DFT results

r2SCAN+U shifted to the HSE06 gap gives Ta2NiMg2O8 (No. 15) a refractive index n along [010] at λ = 589 nm of 2.02, a refractive index at 589 nm in a direction 35° from the a axis of 2.02 and a refractive index at 35° from [001] at a wavelength of 589 nm of 2.06.

r2SCAN+rVV10 shifted to the HSE06 gap gives ZnSeO3·H2O (No. 14) a refractive index n along [010] at λ = 589 nm of 1.75, a refractive index at 59° from [001] at a wavelength of 589 nm of 1.84 and a refractive index at 589 nm in a direction 20° from the a axis of 1.89.

r2SCAN+rVV10 shifted to the HSE06 gap gives MgCsSbCl6 (No. 149) a refractive index for 589 nm light polarised normal to the c axis of 1.87 and a RI at 589 nm (along c) of 1.84.

r2SCAN shifted to the HSE06 gap gives Cu2Ba2Te4O11Br2 (No. 2) a refractive index n for 589 nm light polarised normal to (001) of 1.94, a refractive index at 589 nm in a direction 36° from the a axis of 2.10 and a refractive index at 589 nm in a direction 54° from the b axis of 2.16.

r2SCAN+rVV10 shifted to the HSE06 gap predicts that C9H9NNaO7PS (No. 2) has a refractive index at 589 nm in a direction 47° from the b axis of 1.59, a refractive index at 35° from [001] at a wavelength of 589 nm of 1.89 and a refractive index at 589 nm in a direction 33° from the a axis of 2.00.

r2SCAN shifted to the HSE06 gap predicts that BaCaTa2O7 (Immm) has a RI at 589 nm (along a) of 2.04, a refractive index n along [010] at λ = 589 nm of 2.05 and a RI at 589 nm (along c) of 2.09.

r2SCAN shifted to the HSE06 gap gives Sr2Cu2ZrSe5 (C2/m) a refractive index at 589 nm in a direction 16° from the a axis of 2.98, a refractive index n along [010] at λ = 589 nm of 3.55 and a refractive index at 10° from [001] at a wavelength of 589 nm of 4.57.

r2SCAN shifted to the HSE06 gap + SOC gives MgPbF4 (No. 36) a RI at 589 nm (along a) of 1.71, a refractive index n along [010] at λ = 589 nm of 1.68 and a RI at 589 nm (along c) of 1.72.

r2SCAN+rVV10 shifted to the HSE06 gap gives C9H6S2 (No. 2) a refractive index at 589 nm in a direction 21° from the a axis of 1.71, a refractive index at 589 nm in a direction 42° from the b axis of 2.17 and a refractive index at 46° from [001] at a wavelength of 589 nm of 3.12.

r2SCAN+rVV10 shifted to the HSE06 gap predicts that AgSb2F12 (No. 2) has a refractive index at 38° from [001] at a wavelength of 589 nm of 1.49, a refractive index at 589 nm in a direction 35° from the a axis of 1.58 and a refractive index at 589 nm in a direction 44° from the b axis of 1.60.

r2SCAN+rVV10 shifted to the HSE06 gap predicts that MoW2Te4Se2 (No. 156) has a refractive index for 589 nm light polarised normal to the c axis of 4.86 and a RI at 589 nm (along c) of 3.72.

r2SCAN+rVV10 shifted to the HSE06 gap gives AgScUSe4 (Imma) a RI at 589 nm (along a) of 2.73, a refractive index n along [010] at λ = 589 nm of 3.32 and a RI at 589 nm (along c) of 2.94.

r2SCAN shifted to the HSE06 gap predicts that Be2AgRbF6 (No. 15) has a n(589 nm) for E ⊥ bc of 1.45, a refractive index n along [010] at λ = 589 nm of 1.46 and a RI at 589 nm (along c) of 1.46.

r2SCAN+U shifted to the HSE06 gap predicts that LiMnAsO7C (No. 4) has a refractive index at 589 nm nearly normal to the bc plane of 1.85, a refractive index n along [010] at λ = 589 nm of 1.88 and a refractive index at 8° from [001] at a wavelength of 589 nm of 2.09.

r2SCAN+rVV10 shifted to the HSE06 gap predicts that CsICl2 (No. 166) has a refractive index for 589 nm light polarised normal to the c axis of 1.72 and a RI at 589 nm (along c) of 2.46. Measurements on it find a refractive index of 1.611 (at 589 nm, in the basal plane, grain immersion in white light) and a refractive index of 2.15 (at 589 nm, along c).

r2SCAN shifted to the HSE06 gap predicts that Ca3SiN3F (No. 15) has a refractive index at 589 nm in a direction 13° from the a axis of 2.07, a refractive index at 12° from [001] at a wavelength of 589 nm of 2.10 and a refractive index n along [010] at λ = 589 nm of 2.15.

r2SCAN+rVV10 shifted to the HSE06 gap gives Np2NaRbBr8 (No. 2) a refractive index at 589 nm in a direction 33° from the a axis of 1.75, a refractive index at 589 nm in a direction 42° from the b axis of 1.82 and a refractive index at 24° from [001] at a wavelength of 589 nm of 1.88.

r2SCAN+rVV10 shifted to the HSE06 gap predicts that K2Ag2ZrS4 (C222) has a RI at 589 nm (along a) of 2.34, a refractive index n along [010] at λ = 589 nm of 2.30 and a RI at 589 nm (along c) of 2.34.

r2SCAN shifted to the HSE06 gap predicts that Nd3SbO7 (No. 63) has a RI at 589 nm (along a) of 2.01, a refractive index n along [010] at λ = 589 nm of 1.99 and a RI at 589 nm (along c) of 2.01.

r2SCAN shifted to the HSE06 gap predicts that Ir2PdSr4O9 (No. 1) has a principal refractive index at 589 nm (axis nearly normal to the ab plane) of 2.17, a refractive index at 589 nm in a direction 7° from the b axis of 2.19 and a refractive index at 589 nm nearly normal to the bc plane of 3.15.

r2SCAN+rVV10 shifted to the HSE06 gap predicts that CsHfCl14 (P1) has a refractive index at 589 nm in a direction 25° from the b axis of 1.65, a refractive index at 38° from [001] at a wavelength of 589 nm of 2.04 and a refractive index at 589 nm in a direction 17° from the a axis of 3.08.

r2SCAN+rVV10 shifted to the HSE06 gap gives HgCdS2 (Pna21) a RI at 589 nm (along a) of 2.64, a refractive index n along [010] at λ = 589 nm of 2.65 and a RI at 589 nm (along c) of 2.68.

r2SCAN+rVV10 shifted to the HSE06 gap gives AgLaTe2 (No. 10) a refractive index at 589 nm in a direction 31° from the a axis of 3.50, a refractive index at 29° from [001] at a wavelength of 589 nm of 3.68 and a refractive index n along [010] at λ = 589 nm of 3.69.

r2SCAN+rVV10 shifted to the HSE06 gap predicts that Rb4Au2ICl (P2/m) has a refractive index n for 589 nm light polarised normal to (001) of 1.96, a refractive index n along [010] at λ = 589 nm of 2.00 and a RI at 589 nm (along a) of 2.00.

r2SCAN+rVV10 shifted to the HSE06 gap predicts that C4H8F2O6Pb2S2 (No. 15) has a refractive index n along [010] at λ = 589 nm of 1.77, a principal refractive index at 589 nm (axis nearly normal to the ab plane) of 1.77 and a refractive index at 589 nm in a direction 3° from the a axis of 1.78.

r2SCAN+rVV10 shifted to the HSE06 gap predicts that Bi2Ag3RbCs2 (No. 166) has a refractive index for 589 nm light polarised normal to the c axis of 4.07 and a RI at 589 nm (along c) of 4.95.

r2SCAN shifted to the HSE06 gap + SOC gives LaTeF (No. 129) a refractive index for 589 nm light polarised normal to the c axis of 3.18 and a RI at 589 nm (along c) of 2.91.

r2SCAN shifted to the HSE06 gap + SOC gives GaBi3O6 (No. 14) a refractive index at 46° from [001] at a wavelength of 589 nm of 2.80, a refractive index at 589 nm in a direction 13° from the a axis of 2.82 and a refractive index n along [010] at λ = 589 nm of 2.82.

r2SCAN shifted to the HSE06 gap predicts that AcCN2F (No. 11) has a refractive index at 41° from [001] at a wavelength of 589 nm of 1.77, a refractive index n along [010] at λ = 589 nm of 1.79 and a refractive index at 589 nm in a direction 27° from the a axis of 2.30.

r2SCAN shifted to the HSE06 gap predicts that Sr2Hf7O16 (R-3) has a refractive index for 589 nm light polarised normal to the c axis of 2.02 and a RI at 589 nm (along c) of 2.05.

r2SCAN shifted to the HSE06 gap predicts that Na3Sr3TcO8 (R-3m) has a refractive index for 589 nm light polarised normal to the c axis of 2.95 and a RI at 589 nm (along c) of 2.93.

r2SCAN shifted to the HSE06 gap gives HgCu2GeSe2S2 (No. 42) a RI at 589 nm (along a) of 3.39, a refractive index n along [010] at λ = 589 nm of 3.48 and a RI at 589 nm (along c) of 3.62.